DFT results

ZrTiN2 in P4/mmm (-1.2% biaxial strain in the (001) plane) was studied in PW91, where its density of states N(E) averaged over approximately EF ± 0.2 eV equals 0.418 states/eV per atom and its mean magnitude of the group velocity on the Fermi surface equals 7.149 10⁵ m/s. Within GGA-PBEsol, Y2PbTiO6 in R32, No. 155 is found to have a calculated density of 6.044 g/cm3, a ⟨dNN⟩ of 2.031 Å, an a-axis lattice constant of 5.815 Å, a c-axis length of 14.89 Å and an average of the 3 shortest interatomic distances from the Ti site of 1.811 Å. Within BLYP, Lu2Ge2O5 in P-3m1, No. 164 (under 6 GPa pressure) is found to have a CBM effective mass of 0.38 m₀. Rb3NaMg4F12 in Im-3m (+1.5% biaxial strain in the (111) plane) was studied in GGA-PBE, where its CBM effective mass equals 0.50 m₀. MgSiO3 perovskite was studied in GGA-PBEsol, where its CBM effective mass equals 0.43 m₀. Within GGA-PBE, NaCl-type ErS (uniaxially strained by +2.4% along [001]) (remark: not the ground state) is found to have a density of states N(E) averaged over approximately EF ± 0.2 eV of 3.657 states/eV per atom, a mean magnitude of the group velocity on the Fermi surface of 0.596 10⁵ m/s, a DOS spin polarization near EF of -94.29 %, a maximum spin magnetic moment on a single atom of 2.296 Bohr magnetons, an E_strained − E_unstrained of 6.222 meV atom⁻¹ and a uniaxial normal stress (compression negative) of 3.763 GPa. C14 Laves phase NbFe2 in P6_3/mmc, No. 194 (-3% equibiaxial strain in (0001)) was studied in MEAM (force field), where its E_strained − E_unstrained equals 21.78 meV atom⁻¹ and its mean in-plane stress σ∥ (positive = tensile) equals -9.032 GPa. RuAl5 in R-3c, No. 167 was studied in GGA-PBE, where its volume equals 15.0 Å³/atom. YInSc4Al2N8 in Cm, No. 8 was studied in PET-MAD-S 1.6 (machine-learned potential), where its B0 equals 147 GPa. PbSnHf2O6 in P4/mmm, No. 123 was studied in mBJ, where its calculated minimum direct energy gap equals 2.980 eV. OsFe2Si2P10 in P-1, No. 2 was studied in GGA-PBE, where its heat of formation equals -0.30 eV atom⁻¹. rhombohedral BaTiO3 was studied in r²SCAN, where its lowest Γ-point phonon frequency excluding acoustic modes (imaginary reported as negative) equals 170.4 cm^-1, its mean clamped-ion dielectric constant equals 5.255, its n∞ (orientational average) equals 2.292 and its refractive index difference ne − no equals -0.110. Experiment gives BaTiO3 (P4mm) an electronic permittivity of 5.8 (square of refractive index). Experiment gives BaTiO3 (perovskite) a refractive index of 2.4 (single crystal, n0). Experiment gives BaTiO3 (phase not stated) a size of the birefringence of 0.056 (single crystal, at 546 nm, flux-grown, ferroelectric phase). Within rev-vdW-DF2, WCr3O12 in Pm, No. 6 is found to have a calculated density of 4.599 g/cm3, a ⟨dNN⟩ of 1.687 Å, an a-axis lattice constant of 4.044 Å, a b-axis length of 3.522 Å, a c-axis length of 13.48 Å and a conventional-cell β of 90.22 deg. V2TaMoS8 in P-6m2, No. 187 (+1.5% equibiaxial strain in (0001)) was studied in GGA-PBEsol, where its density of states N(E) averaged over approximately EF ± 0.4 eV equals 0.417 states/eV per atom, its DOS spin polarization near EF equals -18.73 % and its maximum spin magnetic moment on a single atom equals 0.967 Bohr magnetons. HgNBr in P21/c (at 4 GPa) was studied in r²SCAN, where its a-axis lattice constant equals 6.019 Å, its b-axis length equals 7.963 Å, its c-axis length equals 7.159 Å, its calculated density equals 6.759 g/cm3, its ⟨dNN⟩ equals 2.093 Å and its mean first-shell distance ⟨R⟩ for the Br site equals 2.442 Å. Within GGA-PBE, IrCo in Pm, No. 6 (-1% equibiaxial strain in (010)) is found to have a magnetization M of 0.82 μ_B/atom. Within MACE-MPA-0 (machine-learned potential), ThFe4Al8 in I4/mmm, No. 139 (uniaxially strained by -0.75% along [110]) is found to have an E_strained − E_unstrained of 0.428 meV atom⁻¹ and a uniaxial normal stress (compression negative) of -1.214 GPa. Within PET-OMat-S (machine-learned potential), Fe2PtNi in P2/m, No. 10 is found to have a lowest Γ-point phonon frequency excluding acoustic modes (imaginary reported as negative) of 89.56 cm^-1. Within HSEsol, TiSiC2 in P3m1 is found to have a calculated minimum direct energy gap of 1.459 eV. Within PBE+D3(BJ), TaVMo2O11 in R3m, No. 160 (remark: doubtful) is found to have a harmonic mean of the directional hole effective masses of 2.638 m₀. Cd2HgZnSe4 in Cm, No. 8 was studied in PET-OMat-S (machine-learned potential), where its B0 equals 46 GPa. Within GGA-PBE, Ge2InSb3Se8 in C222 is found to have a density of states N(E) averaged over approximately EF ± 0.4 eV of 0.267 states/eV per atom. tetragonal scheelite BiVO4 in I4_1/a, No. 88 (uniaxially strained by +0.75% along [110]) was studied in GGA-PBEsol, where its volume equals 12.6 Å³/atom. Measurements on unstrained BiVO4 (Pbcn) find a volume of 13.46 Å³/atom (diffraction). Hg2Zn5S6Se in R3m, No. 160 (-0.75% equibiaxial strain in (0001)) was studied in GGA-PBE, where its E_strained − E_unstrained equals 0.907 meV atom⁻¹ and its mean in-plane stress σ∥ (positive = tensile) equals -0.842 GPa.